First-principles data

Q: What does HSE06 hybrid DFT give for RaSnCl3F3 (P1)?
A: The calculated band gap is 5.00 eV.

Q: What does HSE06 hybrid DFT give for SrIrZn₂ (Cm, no. 8)?
A: The volume is 22.5 Å³/atom.

Task: estimate the rSCAN result for FrBe2BO3F2 (R32) (remark: doubtful: it includes the strain energy of another functional's geometry).
Answer: formation energy -3.06 eV/atom

Task: estimate the r2SCAN meta-GGA result for Na₂LiTaS₄ (P4̄2m, no. 111) (remark: without LO-TO splitting).
Answer: highest zone-center phonon frequency 444 cm-1

Task: estimate the DFT (PBEsol) result for SrTiSb (I4/mmm, no. 139) (on the lattice of SrScSb).
Answer: net magnetic moment 0.53 μB/atom

Q: What does SevenNet-l3i5 (machine-learned potential) give for LiAlSnS₄ (I4̄, no. 82)?
A: The bulk modulus is 25 GPa.

Task: estimate the HSE06 hybrid DFT result for TeSeO₆ (R3̄, no. 148) (+2.4% uniaxial strain along [0001], other dimensions held).
Answer: calculated band gap 2.29 eV

Q: What does r2SCAN meta-GGA give for TiCu₅ (Cmmm, no. 65)?
A: The lowest optical phonon at the zone centre (negative if imaginary) is 143.2 cm⁻¹.

Task: estimate the HSE06 hybrid DFT result for Zr3As (Pm-3n).
Answer: formation energy -0.44 eV/atom

Task: estimate the HSE06+BSE result for scheelite-type CaMoO4 (I41/a) (-2% biaxial strain in the (001) plane).
Answer: binding energy of the lowest direct exciton 1.329 eV, energy of the lowest bright exciton 3.888 eV and refractive index at 589 nm with excitons 2.117
Measurements on unstrained CaMoO4 (powellite, I41/a) find a refractive index of 1.97 (at 589 nm, single listed index).

Q: What does HISS give for CuGa₂AsS₂ (I4̄m2, no. 119) (+1% uniaxial strain along [100])?
A: The calculated band gap is 1.64 eV.

Q: What does DFT (PBEsol) give for monoclinic Ba₂BiTaO₆ (+2% biaxial strain in the (100) plane)?
A: The lowest optical phonon at the zone centre (negative if imaginary) is -33.43 cm⁻¹, the mean electronic relative permittivity is 5.706 and the long-wavelength refractive index (mean over directions) is 2.389.

Task: estimate the LDA (VWN) result for VMnIrPt (Pmmm) (remark: doubtful).
Answer: calculated band gap 0.00 eV

Task: estimate the rMS-RPBEl result for ScNbCo4 (F-43m) (+2% biaxial strain in the (110) plane).
Answer: density of states within about 0.2 eV of the Fermi level 1.309 states/eV per atom, energy relative to the unstrained cell 10.71 meV/atom and mean in-plane stress, positive in tension 6.687 GPa

Task: estimate the r²SCAN+D4 result for SbP₃O₄F₄ (P1, no. 1).
Answer: formation energy -2.01 eV/atom

Q: What does rev-vdW-DF2 give for InSbO₂ (P6₃/mmc, no. 194)?
A: The density of states within about 0.2 eV of the Fermi level is 0.162 states/eV per atom.

Task: estimate the DFT (PBEsol) result for La₄N₃ (I4/mmm, no. 139).
Answer: volume 20.3 Å³/atom

Task: estimate the r²SCAN+rVV10 result for CuNiCo₄ (F4̄3m, no. 216).
Answer: volume 11.4 Å³/atom

Q: What does HSE06 hybrid DFT give for CuAlO2 (Pna21)?
A: The lattice constant a is 5.295 Å, the lattice constant b is 6.444 Å, the lattice constant c is 5.210 Å, the density is 4.578 g/cm³ and the mean distance to the nearest neighbour is 1.835 Å.
Experimentally, CuAlO2 (rhombohedral, R-3m) has a density of 5.104 g/cm³ (X-ray).

Task: estimate the r²SCAN+SOC result for monoclinic V₆C₅ (C2/m, no. 12).
Answer: volume 9.7 Å³/atom
In the lab, V6C5 (P3112) shows a volume of 9.79 Å³/atom (diffraction).

Task: estimate the vdW-DF-cx result for ordered CoGa₀.₅Al₀.₅ (P4/mmm, no. 123).
Answer: calculated band gap 0.00 eV

Task: estimate the HSE06 hybrid DFT result for Y3PdIn2 (P-3m1) (remark: without LO-TO splitting).
Answer: highest zone-center phonon frequency 177 cm-1

Task: estimate the DFT (PBEsol) result for LiTiRhPb (F4̄3m, no. 216) (+0.5% uniaxial strain along [001]).
Answer: static dielectric constant 36.0

Task: estimate the r2SCAN meta-GGA result for TiGe₃O₈ (C222, no. 21).
Answer: highest zone-centre vibration of the computed cell 840.1 cm⁻¹ and energy of mixing from TiO2 and GeO2 in the I41/amd structure 15.78 meV/atom